Computed values

AM05 predicts that SrMoF6 (P312) (ε_biax = +1.6% in the (11-20) plane, all other strains zero) has a magnetic moment of 0.25 μB per atom.
PBEsol gives defect chalcopyrite zinc gallium telluride a cell volume per atom of 29.6 Å^3/atom.
LDA predicts that TiNb2Si2C5 (R3m) has a mean density of states in a window of roughly ±0.2 eV centred on EF of 0.414 states/eV per atom.
PBEsol predicts that ordered Hf0.5Zr0.5Co2 (F-43m) has a bulk modulus of 214 GPa.
r2SCAN predicts that Sc9HfZr2 (Immm) has a mass density of 4.410 g/cc, an avg. NN distance rNN of 3.221 Å, an a of 4.611 Å, a lattice parameter b of 9.031 Å, a unit cell dimension c of 13.84 Å and a mean interatomic distance between zirconium and its 12 nearest neighbouring atoms of 3.242 Å.
rVV10 predicts that HfTi2Se6 (P-31m) has a ΔHf of -1.14 eV per atom.
PBEsol predicts that CsBeBrCl2 (Cc) has an ε(0) of 5.4.
PBEsol predicts that Ta5Rh (P4/mmm) (ε_biax = +2% in the (001) plane, all other strains zero) (remark: without LO-TO splitting) has a maximum zone-center phonon frequency (no LO-TO splitting) of 177 cm-1.
r2SCAN predicts that ordered SnS0.4Te0.6 (Cm) (under biaxial strain of -2% in the (001) plane) has a cell volume per atom of 29.4 Å^3/atom.
PBEsol predicts that Nd3InN (Pm-3m) has a mass density of 8.009 g/cc, an avg. NN distance rNN of 2.644 Å, an a of 4.883 Å and an average distance from the In site to its 12 nearest neighbors of 3.453 Å. Measurements on it find a = 4.98 Å (diffraction).
SevenNet-l3i5 (machine-learned potential) gives K2N3I (P4/mbm) (remark: without LO-TO splitting) a maximum zone-center phonon frequency (no LO-TO splitting) of 2181 cm-1.
PBEsol gives Ba2Al6BiSb (Amm2) a bulk modulus of 46 GPa.
revTPSS gives Bi2O2Se (bismuth oxyselenide) (I4/mmm) a calculated Eg of 0.48 eV.
rigid-ion Morse (force field) predicts that Ruddlesden–Popper Sr3Ti2O7 (under +2.25% shear between [100] and [001]) has a strain energy Es of 1.297 meV per atom and a stress in shear of 1.405 GPa.
LDA (VWN) gives TiRh2Si (Fmmm) a mean density of states in a window of roughly ±0.4 eV centred on EF of 0.575 states/eV per atom.
HSE06 predicts that HfTiMoPt (P4mm) has a mean density of states in a window of roughly ±0.2 eV centred on EF of 0.487 states/eV per atom and a mean Fermi velocity ⟨vF⟩ of 4.991 10⁵ m/s.
HSEsol gives Al4N3As (Pmm2) a min. optical phonon freq. at Γ (imag. as negative) of 129.7 cm-1.
HSE06 predicts that CaMgLuWO6 (Cm) has a mean density of states in a window of roughly ±0.2 eV centred on EF of 0.236 states/eV per atom.
PBEsol predicts that SrPbO3 (strontium plumbate) (R-3) (remark: without LO-TO splitting) has a maximum zone-center phonon frequency (no LO-TO splitting) of 529 cm-1.
PBEsol predicts that La2O2Te (P-3m1) (remark: without LO-TO splitting) has a maximum zone-center phonon frequency (no LO-TO splitting) of 380 cm-1.
PBEsol predicts that CoNi3Pt2 (P3m1) has a min. optical phonon freq. at Γ (imag. as negative) of 45.67 cm-1.
PET-OMAD-S (machine-learned potential) predicts that InGaAsSb (I2_12_12_1) has a lattice thermal conductivity at 300 K, averaged over x, y and z of 8.255 W m-1 K-1 and a lattice thermal conductivity (κxx + κyy + κzz)/3 at 300 K with one isotope per element of 8.292 W m-1 K-1.
MACE-MPA-0 (machine-learned potential) gives CaGa2O4 (calcium gallate) (Cmcm) a min. optical phonon freq. at Γ (imag. as negative) of -119.3 cm-1.
PBEsol+DMFT gives ordered W0.75Mo0.25N (Pm) a largest long-lived d-shell local moment in the paramagnetic state of 0.126 μ_B, a maximum instantaneous local moment of a d shell of 1.755 μ_B and an effective mass enhancement of 1.038.
optPBE-vdW predicts that TaTiMo2 (Cmmm) has a mean density of states in a window of roughly ±0.2 eV centred on EF of 1.141 states/eV per atom and a mean Fermi velocity ⟨vF⟩ of 3.962 10⁵ m/s.
LDA gives Hg2Zn4S5Se (R3m) a cell volume per atom of 21.1 Å^3/atom.
SevenNet-l3i5 (machine-learned potential) predicts that La2Ag3Si (Pmm2) (remark: without LO-TO splitting) has a maximum zone-center phonon frequency (no LO-TO splitting) of 237 cm-1.
MACE-MPA-0 (machine-learned potential) predicts that NaBeAs (P-6m2) has a polycrystalline shear modulus in the Voigt-Reuss-Hill approximation of 31.14 GPa, a Young's modulus (Voigt–Reuss–Hill average) of 76.17 GPa, an elastic stiffness coefficient c11 of 136.7 GPa, an elastic stiffness coefficient c12 of 31.62 GPa, an elastic stiffness coefficient c13 of 8.65 GPa and an elastic stiffness coefficient c33 of 70.50 GPa.
r2SCAN predicts that RbY2InS4 (P-6m2) (under biaxial strain of -1% in the (11-20) plane) has an ε(0) of 17.0.
r2SCAN gives rock-salt tin monophosphide a cell volume per atom of 21.4 Å^3/atom.
AM05 gives Pd2CuSn2 (P-3m1) a ΔHf of -0.37 eV per atom.
r2SCAN predicts that CaRuO4 (I4_1/a) (ε_biax = +1% in the (001) plane, all other strains zero) has a min. optical phonon freq. at Γ (imag. as negative) of 79.92 cm-1.